{"compound": "(101) CrWF₆ surface", "space_group": "P2₁/m", "method": "r2SCAN+U", "surface energy per unit area [J/m²]": 0.82}
{"compound": "InGaS₃", "space_group": "Cc", "method": "HSE06", "calculated energy gap [eV]": 2.41, "lab value": "InGaS3 (P61): band gap 2.73 eV (imaging spectroscopic ellipsometry)"}
{"compound": "Hg2Te", "space_group": "Imm2", "method": "r2SCAN+rVV10", "ΔH_f [eV/atom]": -0.06}
{"compound": "Bi₂Ni₂S₅", "space_group": "P4₂/m", "method": "r2SCAN+rVV10", "ΔH_f [eV/atom]": -0.36}
{"compound": "SrYO₂", "space_group": "P2₁/m", "method": "r²SCAN", "highest magnetic moment on any atom [μ_B]": 0.10, "μ_0M [T]": 0.00, "absolute value of the spin polarization at E_F [%]": 6}
{"compound": "La₈MgCo₆", "space_group": "R3̄", "method": "r²SCAN", "volumetric mass density [g/cm^3]": 6.28, "cohesive energy (E_coh) [eV/atom]": 4.06, "total density of states (TDOS) at E_F [per eV per atom]": 0.67}
{"compound": "WO2", "space_group": "Pbcn", "method": "r2SCAN+U", "shear elastic modulus [GPa]": 50, "Young's modulus [GPa]": 142}
{"compound": "FeMoF6", "space_group": "Imma", "system": "(110) surface", "method": "r2SCAN+U", "surface energy per unit area [J/m²]": 0.55}
{"compound": "YNb₂O₃", "space_group": "P1̄", "method": "r²SCAN", "volume per atom [Å³ per atom]": 13.8}
{"compound": "Th₃Mo₂N₇", "space_group": "Pm", "method": "r²SCAN", "volumetric mass density [g/cm^3]": 9.43, "cohesive energy (E_coh) [eV/atom]": 6.52, "total density of states (TDOS) at E_F [per eV per atom]": 0.285}
{"compound": "TaRh3Ge3", "space_group": "Ia-3d", "method": "r²SCAN", "volume per atom [Å³ per atom]": 15.9}
{"compound": "NaV₂O₄", "space_group": "Cmcm", "method": "r²SCAN", "energy gain of the FM state over the most stable alternative spin configuration [meV per magnetic atom]": -30}
{"compound": "ScSnSbS5", "space_group": "C2/m", "method": "r2SCAN+rVV10", "volume per atom [Å³ per atom]": 23.5}
{"compound": "CaCu₃Ni₂W₂O₁₂", "space_group": "Pn3̄", "method": "r²SCAN", "ΔH_f [eV/atom]": -1.76}
{"compound": "CrRu7Si8", "space_group": "R3", "method": "r²SCAN", "ΔH_f [eV/atom]": -0.62}
{"compound": "Li3Cd4VS8", "space_group": "P-4", "method": "derived from DFT (r2SCAN)", "E_g (r2SCAN starting point of G0W0) [eV]": 0.96}